Calculated properties

rhombohedral intermetallic Y₂Ir₃Ga [R-3m], Ga(Ir)⁰ center, supercell of 24 atoms / DFT (LDA) (remark: doubtful: the average over energy may be far from the value at the Fermi level itself, and can even change the other way) / DOS near EF (about ±0.4 eV) 0.566 states/eV per atom
rhombohedral Ag₃NO₃Se [R3c] / LAK / calculated widest band gap in the vicinity of the Fermi level 1.077 eV / calculated HOMO-LUMO energy gap ΔEHL 1.077 eV
monoclinic intermetallic Sc₄Ni₃In [C2/m] / vdW-DF2 / DOS near EF (about ±0.4 eV) 0.755 states/eV per atom
monoclinic titanium tin platinum sulfide (TiSnPtS₆) [Cm], 2D form, N = 2 layers / r2SCAN+SOC / hole eff. mass (directional harmonic avg.) 0.383 m_0
hexagonal vanadium tungsten nitride (VW₅N₆) [P-6m2], C(N) center (site 1 of 3), 1 out of 24 / HSE03 / DOS near EF (about ±0.4 eV) 0.421 states/eV per atom
KNCO [R3m] / DFT (PBEsol) / mean atomic volume 20 Å3/atom
monoclinic ordered HfS₀.₅Se₁.₅ [P2₁/m] / MACE-MPA-0+D3(BJ) (machine-learned potential) (remark: without LO-TO splitting) / top zone-centre optical mode 295 cm⁻¹
Hf2Pt3 [I4/mmm], (001) surface, 7.3 Å film / DFT (r2SCAN) (remark: doubtful) / vacuum work function 5.1 eV
perovskite GdVO₃, (100) surface, film thickness 5.6 Å / MACE-MPA-0 (machine-learned potential) (remark: not the ground state) / γ_surf 1.3 J/m^2
orthorhombic intermetallic Mg₃PtPd [Cmcm], (001) surface, film thickness 9.1 Å / DFT (r2SCAN) / average distance from each atom to its closest neighbor 2.648 Å / slab thickness between the outermost nuclei 7.187 Å / minimum distance between any two atoms 2.558 Å
trigonal intermetallic Hf₂CoCu₃Al₂ [P3m1], Ni(Cu) center (next to 3 Al, 3 Co, 1 Cu and 4 Hf), 1 out of 12 / DFT (PBEsol) / DOS near EF (about ±0.4 eV) 0.525 states/eV per atom
orthorhombic intermetallic TiTa [Cmmm], (100) surface, film thickness 6.9 Å / HSE12 (remark: doubtful: the cells may differ in a second way, such as a distortion that only some of them made, so their differences needn't come from the stated change) / vacuum work function 4.9 eV
Ga2Al3InN6 [P1] / GW (G0W0 from HSE06) / calculated Eg 4.0 eV
orthorhombic InSbTe₃ [Pnma] / r2SCAN+D3(BJ) / mean atomic volume 35 Å3/atom
monoclinic B₅P₂AsSb₂ [C2], Se(Sb) center, 1 out of 8 / r2SCAN+D3(BJ)-ATM / substitution energy E_sub 0.9 eV
monoclinic ordered In₀.₂₅Ga₀.₃₇₅Al₀.₃₇₅P [Pm] / DFT (r2SCAN) / lattice parameter a 6.830 Å / b-axis length 3.938 Å / c 13.07 Å
ZrSnS3Se [Cm], sheet, 1 layer / rVV10 (remark: doubtful: the smearing may have much effect on the result) / VBM depth below vacuum 6.4 eV
orthorhombic cesium calcium bromide (CsCaBr₃) [Cmcm], (100) surface, film thickness 4.3 Å / PET-MAD-S 1.6+D3(BJ) (machine-learned potential) / γ_surf 0.3 J/m^2
SbAsTe3 [C2/m] / rVV10 / mean atomic volume 33 Å3/atom
monoclinic intermetallic W₂Co₃CuNi₂ [C2] / DFT (LDA) (remark: doubtful: it includes the strain energy of another functional's geometry) / heat of formation 0.0 eV atom⁻¹
tetragonal ordered In₀.₅Al₀.₅Se [I4/mcm] / DFT (LDA) / DOS near EF (about ±0.2 eV) 0.109 states/eV per atom
hexagonal intermetallic SrAu₂In [P6₃/mmc], Hᵢ⁰ center, supercell of 32 atoms / r2SCAN+SOC / DOS near EF (about ±0.4 eV) 0.407 states/eV per atom
orthorhombic AgInSe₂, (010) surface, film thickness 8.5 Å / hybrid DFT (HSE06) / γ_surf 0.3 J/m^2
tetragonal intermetallic CaTaPd₆ [P4/mmm], Vac(Ta)⁰ center, 32 atoms per supercell, pure elements as reference / r2SCAN+SOC (remark: doubtful) / E_form 3.6 eV
monoclinic intermetallic Fe₃Co₆NiPd₅ [Cm] / DFT (r2SCAN) (remark: doubtful: it includes the strain energy of another functional's geometry) / heat of formation 0.1 eV atom⁻¹
orthorhombic intermetallic MoRh₂ [Pnma] / DFT (PBEsol) (remark: without LO-TO splitting) / top zone-centre optical mode 258 cm⁻¹
tetragonal intermetallic PdAuIn₂ [P4/mmm] / PET-OMAD-S (machine-learned potential) / mean atomic volume 18 Å3/atom
alpha-AgVO₃ / DFT (r2SCAN) / lattice parameter a 10.73 Å / b-axis length 9.963 Å / c 5.773 Å / density 4.760 g/cm³ / average distance from each atom to its closest neighbor 1.807 Å / lattice parameter β (conventional cell) 110.8 deg; vs experiment: a = 10.437, b = 9.897, c = 5.532 Å (X-ray diffraction, on the paper's own axes); AgVO3 (orthorhombic): density 5200 kg/m³
Ir2NiO6 [P42/mnm], (101) surface, 8.0 Å film / optB88-vdW / vacuum work function 6.1 eV
tetragonal intermetallic NbRhAu [I4mm] / PET-MAD-S 1.6 (machine-learned potential) (remark: doubtful: the cell is unstable against strain in DFT) / elastic stiffness coefficient c11 221.1 GPa / elastic stiffness coefficient c12 222.9 GPa / elastic stiffness coefficient c13 132.8 GPa / elastic stiffness coefficient c33 246.9 GPa / elastic stiffness coefficient c44 66.14 GPa
Sr2Ag4Te3S [Amm2] / DFT (PBEsol) (remark: doubtful: it relaxed to a cell whose proportions differ from the given one's by over 8%) / heat of formation -0.7 eV atom⁻¹
rhombohedral intermetallic ZrPd₄Al₃ [R-3m], (10-10) surface, film thickness 3.8 Å / PET-OMat-S (machine-learned potential) / γ_surf 1.5 J/m^2